First-principles data

crystal, space group, case, theory, remark, result, experiment
BN, F-43m, -, DFT-PBEsol, -, G_Hill 390.0 GPa; Young's modulus E in the Hill approximation 875.1 GPa; elastic tensor component C11 792.4 GPa; elastic tensor component C12 182.5 GPa; elastic tensor component C44 459.8 GPa, "shear modulus = 409 GPa (cubic), Young's modulus = 900 GPa (cubic, polycrystal, 298 K, binderless sintered, grain size 2-12 um), C11 = 820 GPa, C12 = 190 GPa (cubic (c-BN)), C44 = 480 GPa"
zinc blende GaP, "F-43m, no. 216", "(001) biaxial strain, ε = -1.5%", PBEsol0, -, computed minimum direct band gap 3.577 eV, "unstrained GaP (zincblende, F-43m): smallest direct gap = 2.78 eV (300 K)"
2H-SiC, -, "(10-10) biaxial strain, ε = -1.5%", GFN1-xTB (tight binding), -, elastic strain energy 7.508 meV atom⁻¹; half-trace of the in-plane stress tensor (compression negative) -7.188 GPa, -
Pb2ZnSTe2, "P-3m1, no. 164", -, DFT-PBEsol, -, mass density 7.862 g/cm³; average nearest-neighbor distance ⟨dNN⟩ 2.906 Å; length of lattice vector a 4.227 Å; length of lattice vector c 10.47 Å; average nearest-neighbor distance at the 6-coordinate Zn site 2.868 Å, -
Cs3Bi, "Fm-3m, no. 225", -, DFT (LDA), -, volume 44.7 A^3/atom, -
Ca2As, "I4/mmm, no. 139", -, DFT-PBEsol, without LO-TO splitting, highest Γ-point phonon frequency 242 cm-1, -
ordered Cd0.5Zn0.5S, "P-4m2, no. 115", "(001) biaxial strain, ε = +1.2%", SCAN, -, volume 22.2 A^3/atom, -
Ca3NSb, Pm-3m, +1.2% uniaxial strain along [001], DFT-PBE, -, volume 23.3 A^3/atom, unstrained Ca3NSb (Pm-3m): volume = 22.87 Å³/atom (diffraction)